1. Ni3IrSi4 (Cc, No. 9): PBEsol heat of formation -0.64 eV/atom
2. Sn2Si4C5Ge (P3m1, No. 156), (0001) in-plane biaxial strain of -1%: rev-vdW-DF2 cell volume per atom 13.7 Å^3/atom
3. half-Heusler SnAuMg: PBE a 6.510 Å, ρ_calc 8.185 g/cm3, mean NN distance 2.819 Å, shortest bond length from Au to its first coordination sphere 2.819 Å, longest Au bond length in the first coordination shell 2.819 Å; vs experiment: a = 6.41 Å (diffraction)
4. Hg4TeSe2S (P-42m, No. 111): PW91 theoretical band gap 0.00 eV
5. cubic antiperovskite PdCu3N: PBEsol ρ_calc 9.238 g/cm3, mean NN distance 2.070 Å, a 3.824 Å, mean distance d_avg of the 2 nearest atoms from the Cu site 1.912 Å
6. Ta3CS2 (Amm2, No. 38): r²SCAN ρ_calc 10.98 g/cm3, mean NN distance 2.234 Å, a 6.361 Å, unit cell dimension b 9.872 Å, c-axis lattice parameter 5.961 Å, mean distance d_avg of the 5 nearest atoms from the S site 2.498 Å
7. HgSn3Se4 (R-3m, No. 166): MACE-MPA-0 (machine-learned potential) single-crystal elastic constant C11 60.06 GPa, single-crystal elastic constant C12 45.14 GPa, single-crystal elastic constant C13 41.17 GPa, single-crystal elastic constant C33 62.07 GPa, single-crystal elastic constant C44 -12.65 GPa
8. K3Cl2Br (P-6m2, No. 187): revPBE+D3(BJ) cell volume per atom 33.3 Å^3/atom
9. SnSi2O6 (C2, No. 5), +2% uniaxial strain parallel to [100]: PET-OMAD-S (machine-learned potential) cell volume per atom 14.3 Å^3/atom
10. Sc2Ge2S5 (P-3m1, No. 164): r²SCAN theoretical band gap 1.11 eV
11. WNbCN (Pm): LDA cell volume per atom 11.2 Å^3/atom
12. cubic lithium bismuthide, (001) in-plane biaxial strain of -1.2%: PBE theoretical band gap 0.34 eV; vs experiment: unstrained Li3Bi (Fm-3m): band gap 0.7 eV (thermal gap)
13. PtWS2Se2, sheet: r²SCAN work function φ 5.22 eV
14. tetrataenite (FeNi), pressurized to 5 GPa: PBE electronic DOS in a window of about ±0.2 eV centered on the Fermi energy 0.632 states/eV per atom, mean Fermi velocity ⟨vF⟩ 4.681 10⁵ m/s, spin polarization near the Fermi level -37.54 %, highest spin moment of any atom 2.593 Bohr magnetons; vs experiment: Fe0.5Ni0.5 (alloy, Fm-3m) at ambient pressure: ordered moment 2.6 μB (for Fe, neutron diffraction and magnetometry)
15. Mg2PdZn (P4/mmm), +1% uniaxial strain along [001]: PBE electronic DOS in a window of about ±0.2 eV centered on the Fermi energy 0.318 states/eV per atom, E_strained − E_unstrained 0.370 meV atom⁻¹, uniaxial stress σ (positive in tension) 0.557 GPa
16. SnPbSSe (P4/mmm, No. 123), [110] axis strained by +2%, remaining dimensions unchanged: LDA mean NN distance 2.939 Å, shortest bond length from Pb to its first coordination sphere 2.939 Å, longest Pb bond length in the first coordination shell 2.998 Å